DFT results

formula; space group; system; method; formation energy [eV/atom]; experiment
BiO4Ta; Pnna; -; r2SCAN meta-GGA; -2.43; -
B10C10Li14Pt5; R-3m; -; r2SCAN+D4; -0.45; -
Ge2LaO7Y; Imma; -; r2SCAN meta-GGA; -2.76; -
NiPZn; P4/nmm; -; r2SCAN meta-GGA; -0.34; -
CsC7Bi3; P-6; -; r2SCAN+rVV10; -0.05; -
CoSnTe; Pbca; -; r2SCAN meta-GGA; -0.08; -
Ni5OF8; P-1; -; r2SCAN+U; -2.10; -
Ga6O13Sr4; I-43m; -; GGA-PBEsol; -2.29; -
Co3Hf2Mn; R-3m; -; r2SCAN meta-GGA; -0.29; -
SmTa26C27; Cm; -; r2SCAN meta-GGA; -0.56; -
B3Sc2Tl; P-6m2; -; r2SCAN meta-GGA; -0.68; -
perovskite BaO3Sn; -; -; r2SCAN meta-GGA; -2.46; -
Ni3As4O8; P-421c; -; r2SCAN+U; -1.15; -
Ac5BaS3Sb2Te; P4/mmm; without spin polarization; r2SCAN+rVV10; -1.94; -
LuO3Ti; Cc; -; r2SCAN meta-GGA; -3.52; -
ScHfP2; I41/amd; -; r2SCAN+rVV10; -1.59; -
MgTe; Fm-3m; -; HSE06 hybrid DFT; -0.97; MgTe (P63mc): formation enthalpy = -208 kJ/mol (powder, tabulated experimental enthalpy)
Cd14Na3RhTe16; C2; -; r2SCAN+rVV10; -0.50; -
RbSn; I4_1/acd; -; HSE06 hybrid DFT; -0.29; -
Ca2O9Sc5; C2/m; -; r2SCAN meta-GGA; -3.63; -
pyrite-type As2Pt; -; -; r2SCAN meta-GGA; -0.59; formation enthalpy = -176 kJ/mol (give or take 0.051, at 298 K, from decomposition pressures by torsion effusion)
N2NaTa; Pna2_1; -; r2SCAN meta-GGA; -1.11; -
FO3VZn; C2/m; -; r2SCAN+rVV10; -2.40; -
Cs4Se14Ta7; P-6; -; r2SCAN meta-GGA; -1.14; -
CuPt-ordered Ga0.5Al0.5As; R3m; -; HSE06+D3; -0.48; -
Ag4O8STe; Cc; -; r2SCAN meta-GGA; -0.80; -
CdP4Te2Zr5; P-3m1; -; r2SCAN meta-GGA; -1.25; -
STa2; P4/mmm; -; r2SCAN+rVV10; -0.66; -
AlO12ScW3; P2_13; -; GGA-PBEsol; -2.52; -
zinc-blende MgSe; -; -; HSEsol; -1.41; MgSe (phase not stated): formation enthalpy = -272.9 kJ/mol
EuZr3C2N2; R-3m; -; r2SCAN meta-GGA; -1.36; -
Ca2Ni17; R-3m; -; r2SCAN meta-GGA; -0.04; -